Calculated properties

Compound & Symmetry & Functional & Result & observed \\
\hline
Cl2 I2 Zr1 & Cmmm, #65 & PBE & density 3.27 g/cm³; energy above competing phases 91 meV/atom; cohesive energy 3.65 eV/atom & - \\
Hg1 Li2 Sn1 & F$\bar{4}$3m, #216 & r²SCAN & density 7.16 g/cm³; cohesive energy 2.07 eV/atom; states at Fermi level 0.07 per eV per atom & - \\
B4 Ga1 Ti3 & P$\bar{6}$m2, #187 & PBE & formation energy -0.9 eV per atom & - \\
Fe6 Sc2 Zr1 & I4$_{1}$/amd, #141 & r²SCAN & formation energy -0.2 eV per atom & - \\
RbTlO & C2/m & PBE & volume 27 Å³ per atom & - \\
As1 Ru1 Si1 Zr1 & P4/nmm, #129 & r²SCAN & density 7.23 g/cm³; cohesive energy 5.46 eV/atom; states at Fermi level 0.498 per eV per atom & - \\
Ba2 Fe1 O5 V1 & Cmmm, #65 & r²SCAN+U & volume 14 Å³ per atom & - \\
ScVRu2 & Fm-3m & r²SCAN & formation energy -0.5 eV per atom & - \\
F6 Mn1 V1 & R$\bar{3}$, #148 & PBE & volume 14 Å³ per atom & - \\
Co1 Mg1 O6 Sr3 & R$\bar{3}$c, #167 & r²SCAN+U & calculated least direct gap 1.10 eV & - \\
TiS2 & Pa-3 & PBE & volume 18 Å³ per atom & TiS2 (C2/m): volume 39.12 Å³/atom (diffraction) \\
Ni1 P2 Zr1 & P4/nmm, #129 & r²SCAN & magnetic moment 0.0 μB per atom & - \\
MoNi3 & Pmmn & r²SCAN & density 9.79 g/cm³; energy above competing phases -15 meV/atom; cohesive energy 4.95 eV/atom; states at Fermi level 0.75 per eV per atom & - \\
NaF & P63/mmc & PBE & magnetic moment 0.0 μB per atom & - \\
Ga1 Na3 O6 Te1 & C2, #5 & HSE06 & calculated least direct gap 4.60 eV & - \\
SrCrO2 & P4/mmm & HSE06 & magnetic moment 0.0 μB per atom & - \\